Calculated properties

According to r2SCAN meta-GGA, Si: the Si(001) surface with 3 O and 2 Si added, structure 21d0ca has an energy from the start of -3.26 eV.
According to VASP (PBE), 0.7 µm of GaAs, doped to 1e15 cm⁻³ has a breakdown voltage of 18.0 V, a log10 of the tunnelling current at breakdown of 3.04 A/cm², an electrons' drift velocity at breakdown of 0.551 10⁷ cm/s and a field at which holes ionise 10⁴ times per cm of 0.215 MV/cm.
At the DFT code (r²SCAN) level, a crystal of WS2 with niobium doping of 10^20.6 per cm³, thermally annealed at 425 °C following 1100 °C growth at anion share 0.75 under hydrogen at 10^−3.5 bar (remark: hydrogen from H2 or its compound with the anion, whichever gives it the lower chemical potential; in holes, at the solubility limit) shows a log10 of the doping limit per cm³ of 20.84.
According to r²SCAN+rVV10, a (0 0 1) slab of CsIr2B2 in I4/mmm, #139 has a surface energy of 0.5 J/m2.
According to DFT (PBE), a (0 0 1) slab of LaNi2P2 in I4/mmm, #139 (spin-unpolarized) has a work function of 2.1 eV.
According to our DFT code (r²SCAN), InP (dopant: Zn, doping density: 10^16.72/cm³, growth: 850 °C at anion share 0.55) (remark: an upper limit) has a log10 of the compensating charge per cm³ of 12.
At the r2SCAN meta-GGA level, B1 magnesium selenide shows a formation energy of -1.5 eV/atom. As measured, MgSe (Fm-3m) has a formation enthalpy of -293 kJ/mol (powder, tabulated experimental enthalpy).
According to r2SCAN meta-GGA, MgRhF6 in R-3, #148 (remark: the magnetic order is undecided) has a largest atomic moment of 0.58 μB, a magnetisation of 0.12 T and a lead of parallel spins over the best other order of 0.0 meV per magnetic atom.
According to HSE06 defect energies with mass action, WS2–MoS2 mixed crystal with 5% MoS2 and Nb impurities at a density of 10^20.25 cm⁻³ (growth conditions: 900 °C, anion share 0.7) has a log10 of the holes per cm³ of 19.49 and a supersaturation of -0.233 eV.
According to r²SCAN+rVV10, Tl3TaSe4 (thallium tantalum selenide) in I-43m, #217 has a formation energy of -0.7 eV/atom.
According to r²SCAN+rVV10, a (1 1 0) slab of half-Heusler HfPdSn has a surface energy of 2.1 J/m2.
At the DFT (PBEsol) level, a layer of sphalerite-structure BN 6 micrometres thick containing 2 × 10¹⁵ dopants per cubic centimetre shows an energy above the binaries of 0.0 meV per atom.
At the VASP (PBEsol with hybrid band edges) level, silicon–germanium with 5% germanium content, grown at 900 °C and doped with boron to 10^19.23 atoms/cm³ shows a log10 of the holes per cm³ of 19.23 and a supersaturation of -0.0547 eV.
According to r²SCAN+rVV10, a (11-20) slab of NbAs (niobium monoarsenide) in P-6m2, #187 has a surface energy of 2.3 J/m2.
According to VASP (PBEsol with hybrid band edges), AlN co-doped with 10^16.5 cm⁻³ Mg and 10^19 cm⁻³ In and grown at 1400 °C with an anion share of 1 has an acceptor level of 1.22 eV.
At the HSE06 hybrid DFT level, TlLaOF2 in R-3m, #166 shows a theoretical band gap of 3.0 eV.
According to r2SCAN meta-GGA, SmNiBi2 in P21/m, #11 has a formation energy of -0.6 eV/atom.
At the r2SCAN meta-GGA level, PaIr3Be in Pm-3m shows a volume of 15 Å³/atom.
At the r²SCAN+rVV10, with faces that a learned potential relaxed and DFT didn't level, ScTiSb in Cmcm, #63 shows a formation energy of a 5 nm particle, from slabs that a learned potential relaxed and DFT didn't of -0.580 eV per atom.
According to our DFT code (r²SCAN), CuAlO2–CuGaO2 alloy (50% CuGaO2) doped with Mg to 10^19.9 cm⁻³, grown at 700 °C, anion share 0.9, copper share 1 and a hydrogen partial pressure of 10^−2 bar, with a post-growth anneal at 600 °C (remark: hydrogen from H2 or its compound with the anion, whichever gives it the lower chemical potential) has a log10 of the holes per cm³ of 18.73 and a supersaturation of -0.550 eV.
According to r²SCAN+U ΔSCF, scaled to measurement, Sr3PO4N in Fmm2, #42 has an estimated energy of Eu²⁺'s lowest 4f-5d absorption of 2.30 eV.
According to r2SCAN meta-GGA, the H interstitial in YbNi4As2 in P42/mnm, #136 has a binding energy of one added H atom of 0.03 eV, a volume that one added H atom takes up of 4.0 Å³ and a change of the cell's net moment with one H atom added of 0.00 μB.
According to the study of a defect in HSE06 (on r²SCAN's structures), Li substituting for Mg in Mg8Os3SiH18 in Pm-3m, #221 has a defect's acceptor level by HSE06, above the valence-band top of 0.81 eV and a defect's deepest level by HSE06, from the nearer band edge of 0.81 eV.
According to r²SCAN+rVV10, Sr(IO3)2 (strontium iodate) in Aea2, #41 has a net magnetic moment of 0.0 μB/atom.
At the r²SCAN, with faces that a learned potential relaxed and DFT didn't level, NaCuO2 in Cmcm (face: (0 1 0)) shows a formation energy of a 5 nm particle, from slabs that a learned potential relaxed and DFT didn't of -1.059 eV per atom.
According to r²SCAN+D4, beta-zirconium nitride bromide has a density of 5.41 g/cm³ and an energy above competing phases of -181 meV/atom.
At the DFT (PBE) level, BaCuP in P63/mmc, #194 shows a density of 5.44 g/cm³, an energy above competing phases of -71 meV/atom, a cohesive energy of 3.74 eV/atom and a states at Fermi level of 0.14 per eV per atom.
At the r²SCAN+D4 level, AuSe (gold monoselenide) in Fmmm, #69 shows a density of 9.53 g/cm³, an energy above competing phases of -65 meV/atom and a states at Fermi level of 0.10 per eV per atom.
At the r2SCAN meta-GGA level, LaPdPtP2 in I-4m2, #119 shows a theoretical band gap of 0.0 eV.
According to r2SCAN meta-GGA, HfO2: monoclinic HfO2 with 1 Si added, and 1 Hf and 2 O removed, in charge state +2, structure a23e24 has an energy from the start of -0.20 eV.
At the r2SCAN meta-GGA level, LaOsSi in P4/nmm, #129 shows a density of 9.11 g/cm³, an energy above competing phases of -46 meV/atom, a cohesive energy of 6.25 eV/atom and a states at Fermi level of 0.72 per eV per atom.
At the r2SCAN meta-GGA level, a (1 0 0) slab of RaPtSi in P21/c, #14 shows a work function of 1.7 eV.